[r²SCAN+D3(BJ)] ScPd2AgGa2 (P-3m1): volume = 16.0 Å³ per atom
[DFT-r2SCAN] Au3In (Pm-3m): volume = 18.4 Å³ per atom [experimental value: Au3In (Pmmn): volume 17.98 Å³/atom (diffraction)]
[DFT-r2SCAN] AgCuZnSiTe3Se (P1): volume = 26.7 Å³ per atom
[DFT (LDA)] Zn4As2IBr (I-4), -0.8% biaxial strain in the (100) plane: volume = 24.7 Å³ per atom